SbInSe2 (R3m), using the AlInSe2 cell parameters by HSE06 => density of states within about 0.2 eV of the Fermi level 0.186 states/eV per atom, mean Fermi velocity 8.323 10⁵ m/s
cadmium germanium diarsenide (P-4m2) by PBEsol => density of states within about 0.2 eV of the Fermi level 0.187 states/eV per atom, mean Fermi velocity 3.919 10⁵ m/s, shear modulus (Hill average) 22.03 GPa, Young's modulus (Hill average) 58.79 GPa, elastic constant C11 81.32 GPa, elastic constant C12 43.94 GPa; vs experiment: CdGeAs2 (I-42d): shear modulus = 29.5 GPa, Young's modulus = 74 GPa
CaCu (Pm-3m) by PBEsol (remark: without LO-TO splitting) => highest zone-center phonon 167 cm⁻¹
Pb6SSe3Te2 (C2/m) by HSE06 => calculated band gap 0.83 eV
Mg4YSc3Ir2 (Amm2), -0.75% biaxial strain in the (010) plane by MS-B86bl => energy relative to the unstrained cell 0.607 meV/atom, mean in-plane stress, positive in tension -0.553 GPa
CaInGeH (P3m1) by PBEsol => volume 19.5 Å³ per atom
Be2HgZnS4 (Cm), using the Be2HgZnSe4 cell parameters by SevenNet-l3i5 (machine-learned potential) => lowest optical phonon at the zone centre (negative if imaginary) 38.24 cm⁻¹
Ti2ZnGe (I4/mmm) by HSE06 => lowest optical phonon at the zone centre (negative if imaginary) 176.7 cm⁻¹
FeNbF6 (Fm-3m), +0.5% biaxial strain in the (001) plane by PBEsol => magnetic moment 0.38 μB per atom
stannite Cu2HgSnSe4 (I-42m), ε_[110] = +1%, uniaxial by SevenNet-l3i5+D3(BJ) (machine-learned potential) (remark: without LO-TO splitting) => highest zone-center phonon 223 cm⁻¹
KRbAuBr3Cl (Pm) by PBEsol => lowest optical phonon at the zone centre (negative if imaginary) 50.65 cm⁻¹
rock-salt baria, +2.4% (001) biaxial strain by HSE06+BSE => refractive index at 589 nm with excitons 2.165; vs experiment: unstrained BaO (Fm-3m): refractive index = 1.98 (at 589.3 nm, 293 K)
Hf2ZrRh (P4/mmm), ε_[110] = +0.8%, uniaxial by r2SCAN => volume 19.8 Å³ per atom
Ca2Sn2SbP (P4mm) by mBEEF => density of states within about 0.2 eV of the Fermi level 0.234 states/eV per atom
CdZn2STeSe (C2) by PET-OMAD-S (machine-learned potential) => lowest optical phonon at the zone centre (negative if imaginary) 45.92 cm⁻¹
Ag4Se3 (I4_1/amd) by r2SCAN => volume 27.8 Å³ per atom
V5Cr (P4/mmm) by PET-OMat-S (machine-learned potential) => lowest optical phonon at the zone centre (negative if imaginary) 46.53 cm⁻¹
TaF2Cl2 (P2/c), external pressure of 4.5 GPa by rVV10 => lowest optical phonon at the zone centre (negative if imaginary) 71.53 cm⁻¹
Sc3Ir3Rh3AlGa2 (Imm2) by PBEsol => longitudinal speed of sound in a polycrystal 5.396 km/s, transverse speed of sound in a polycrystal 2.931 km/s, elastic Debye temperature 397.7 K
Cu6AlGe (P-6m2) by HSE06 => calculated band gap 0.00 eV
VW (Fd-3m), +1.5% (111) biaxial strain by PBEsol => lowest optical phonon at the zone centre (negative if imaginary) 187.6 cm⁻¹
Zr2HgN (Cmcm), using the Zr2ZnN cell parameters by r2SCAN => mean distance to the nearest neighbour 2.356 Å, mean distance from the Hg site to its 2 nearest neighbours 2.732 Å
Mn2SnTe4 (Cmmm) by HSE06 (remark: not the ground state) => calculated band gap 0.00 eV
Cs2ScInI4Br2 (P-1) by r2SCAN-L (remark: doubtful) => hole mass (harmonic mean over directions) 0.698 m_e